Simulation summary

According to PBEsol, Fe3Co2Pt4Ni3 (No. 10) has a density of states within about 0.4 eV of the Fermi level of 0.817 states/eV per atom, a spin polarisation near the Fermi level of -38.65 % and a largest spin moment on one atom of 2.991 μB.
According to SCAN, Ga2NP (No. 51) (remark: doubtful: the cells may differ in a second way, such as a distortion that only some of them made, so their differences needn't come from the stated change) has a density of states within about 0.2 eV of the Fermi level of 0.061 states/eV per atom.
According to HSE06, Ti2BiAs (No. 166) has a theoretical band gap of 0.00 eV.
At the AM05 level, IrPt4Ni3 (No. 139) shows a density of states within about 0.2 eV of the Fermi level of 1.657 states/eV per atom, a spin polarisation near the Fermi level of -34.16 % and a largest spin moment on one atom of 0.527 μB.
At the vdW-DF2 level, GeAs2Te4 (R-3m) (R-3m order with 20% unlike pairs) (remark: doubtful: it includes the strain energy of another functional's geometry) shows a formation energy of 0.16 eV/atom.
According to PBEsol, Cu2ScInO4 (No. 166) has a bulk modulus of 142 GPa.
According to CHGNet 0.3.0 (machine-learned potential), Na2AuCoO4 (Pm) (+2% biaxial strain in the (100) plane) has a volume of 15.2 Å³/atom.
At the PBEsol level, Ag6AsPS6 (No. 146) (under 1.5 GPa pressure) shows a theoretical band gap of 0.72 eV.
At the HSE06 level, In2Te (No. 194) (in the In2Se lattice) shows a theoretical band gap of 0.00 eV.
According to BEEF-vdW, MoCo5 (No. 65) (-1.5% biaxial strain parallel to (100)) has a density of states within about 0.2 eV of the Fermi level of 1.164 states/eV per atom, a spin polarisation near the Fermi level of -40.03 % and a largest spin moment on one atom of 1.381 μB.
At the MACE-MPA-0 (machine-learned potential) level, MnFe5Al4 (No. 123) shows an elastic constant C44 of 139.9 GPa, a Poisson's ratio (Hill average) of 0.243, a longitudinal speed of sound in a polycrystal of 6.404 km/s, a transverse speed of sound in a polycrystal of 3.730 km/s and an elastic Debye temperature of 545.3 K.
According to LDA, PtZrSe3Te (No. 6) has a density of states within about 0.2 eV of the Fermi level of 0.201 states/eV per atom.
According to r²SCAN, indium(II) telluride-I (-2.4% biaxial strain parallel to (100)) has an energy relative to the unstrained cell of 6.174 meV/atom and a mean in-plane stress, positive in tension of -1.275 GPa.
At the r²SCAN level, BaCu2TiS4 (I222) shows a volume of 23.1 Å³/atom.
According to PBEsol, Li2NbVS4 (P-6m2) has a volume of 14.7 Å³/atom.
According to r²SCAN, nickel(II) pyrovanadate (No. 15) (in the Zn2V2O7 lattice) has a largest spin moment on one atom of 1.645 μB.
At the GFN1-xTB (tight binding) level, W2S3 (No. 11) (+1% biaxial strain parallel to (001)) shows a density of states within about 0.2 eV of the Fermi level of 0.242 states/eV per atom, an energy relative to the unstrained cell of 1.735 meV/atom and a mean in-plane stress, positive in tension of 1.733 GPa.
According to r²SCAN, AgAuZnSiSe4 (No. 82) (remark: doubtful) has a hole mass (harmonic mean over directions) of 0.189 m_e.
When V3Au (A15, Pm-3n) is measured, the band gap is 0 eV (a metal, no gap). At the r²SCAN level, V3Au (Pm-3m) shows a theoretical band gap of 0.00 eV.
According to r²SCAN, K5HF4 (No. 166) has a hole mass (harmonic mean over directions) of 4.248 m_e.
At the r²SCAN level, ZrTiVN4 (No. 36) shows a theoretical band gap of 0.00 eV.
At the LDA level, MnGeI4 (C2/m) shows a shear modulus (Hill average) of 11.02 GPa, a Young's modulus (Hill average) of 28.07 GPa, a largest spin moment on one atom of 4.681 μB and a Poisson's ratio (Hill average) of 0.273.
At the r²SCAN level, calcite-type InBO3 (R-3c) (+1% uniaxial strain along [1-100]) shows an electron effective mass of 0.44 m_e.
In the lab, unstrained CdS (F-43m) shows a volume of 24.81 Å³/atom (diffraction). At the Stillinger-Weber (force field) level, cadmium monosulfide (No. 160) (under uniaxial strain of -1.5% in the [1-100] direction) shows a volume of 24.6 Å³/atom.
At the r2SCANh+SOC level, Al2B4As3PSb2 (No. 8) shows a theoretical band gap of 1.05 eV.
According to HSE06, ScTaPt4Ga2 (No. 187) (under 3 GPa pressure) has a theoretical band gap of 0.00 eV.
At the HSE06 level, Na2Li2MgZnTe4 (No. 8) (under uniaxial strain of +2.4% in the [010] direction) shows a longest distance from Na to its first shell of neighbours of 3.669 Å and a mean transverse strain of -0.651 %.
At the rev-vdW-DF2 level, NbMo3Se6Te2 (No. 156) shows a volume of 22.0 Å³/atom.
According to PBEsol, KAgCl3 (No. 167) (relaxed from R-3c) (remark: doubtful: two programs disagree under PBEsol) has a reflectance at 589 nm of 20.75 %.
According to HSE06, VSnS3Se (Ima2) (-1% biaxial strain in the (001) plane) has a magnetic moment of 0.16 μB/atom.
According to r²SCAN, Y6Rh2Al5GaGe4 (No. 38) has a volume of 19.6 Å³/atom.
According to MS1, ordered Mg0.6Hg0.4Se (No. 119) has an electron effective mass of 0.14 m_e.